Calculated properties

SrMg2P2 (space group I4/mmm) / DFT (r2SCAN) / formation energy -1.0 eV/atom
FeSnSe2 (space group P2_1/m) / DFT (PBE) / magnetic moment 0.0 μB/atom
Li2AlB2F2 (space group R3m) / DFT (PBE) / density 2.49 g/cm³ / energy above competing phases 281 meV/atom / cohesive energy 4.50 eV/atom / states at Fermi level 0.12 per eV per atom
Cr3TiO6 (space group P1) / r²SCAN+rVV10 / computed band gap 0.0 eV
palmierite-type strontium orthovanadate / DFT (PBE) / density 4.34 g/cm³ / energy above competing phases -78 meV/atom / cohesive energy 6.00 eV/atom
Mg2AlCr3O8 (space group R-3m) / DFT (r2SCAN) / density 4.22 g/cm³ / energy above competing phases 3 meV/atom / cohesive energy 5.66 eV/atom
LaIrH5 (space group Immm) / DFT (r2SCAN) / formation energy -0.6 eV/atom
Ca2BC2 (space group I4/mmm) / the learned potential PET-OMATPES / height above the crystal of the lowest other structure found, in a learned potential at its own relaxed structures -12 meV per atom
NbMo2O6 (space group Pc) / a study of an altermagnet's splitting in HSE06 (with r²SCAN+U's k-mesh correction) (remark: from a coarse k-mesh) / mean altermagnetic splitting in HSE06 0.046 eV
RuIrZn2 (space group R-3m) / DFT (r2SCAN) / volume 14 Å³/atom
NaAlSiO4 (space group P-6) / DFT (r2SCAN) / density 3.89 g/cm³ / energy above competing phases 190 meV/atom / cohesive energy 5.74 eV/atom [measured: NaAlSiO4 (nephelite, P63): density = 2.61 g/cm³ (specific gravity)]
MgSO3·5H2O (space group P1), no spin / r²SCAN+rVV10 / density 1.86 g/cm³ / cohesive energy 3.86 eV/atom
ZrBeB (space group P-6m2) / DFT (PBE) / density 5.24 g/cm³ / cohesive energy 5.99 eV/atom / states at Fermi level 0.38 per eV per atom
AlOCl (space group Pmmn) / hybrid DFT (HSE06) / computed least direct gap 7.61 eV
Sr2SiS4 (space group P2_1) / DFT (PBE) / density 3.11 g/cm³ / energy above competing phases -59 meV/atom / cohesive energy 4.45 eV/atom [measured: Sr2SiS4 (monoclinic, P21/m): density = 3.18 g/cm³ (direct density measurement)]
CsC6P (space group C2/m) / r²SCAN+rVV10 / magnetic moment 0.0 μB/atom
Mn2TlSbTe (space group I4mm) / DFT (r2SCAN) / density 6.45 g/cm³ / energy above competing phases -17 meV/atom / cohesive energy 3.02 eV/atom
SrCdPb (space group C2/m) / DFT (r2SCAN) / magnetic moment 0.0 μB/atom
Zn2B2O5 (space group Imm2) / DFT (r2SCAN) / formation energy -2.1 eV/atom
NbMoO4 (space group I41md) / r²SCAN+U / density 5.82 g/cm³
Ba3Sc2Cr2As2O5 (space group I4/mmm) / DFT (r2SCAN) / formation energy -2.5 eV/atom
NaSbSe2 (space group Cc) / r²SCAN+rVV10 / volume 27 Å³/atom
gamma-In2Se3 (space group P61) / DFT (r2SCAN) / bulk modulus 24 GPa [measured: bulk modulus = 28.2 GPa (powder, synchrotron X-ray diffraction to 3 GPa)]
LiBeN (space group I-4m2) / DFT (r2SCAN) / volume 8 Å³/atom [measured: LiBeN (P21/c): volume = 8.58 Å³/atom (diffraction)]